| Compound | Symmetry | Theory | Cell volume per atom [Å^3/atom] | expt. |
|---|---|---|---|---|
| fluorite-type BaCl₂ | - | DFT (PBE) | 33.6 | volume 32.95 Å³/atom (diffraction) |
| Sc₂GaN₃ | Immm, No. 71 | DFT (PBE) | 11.0 | - |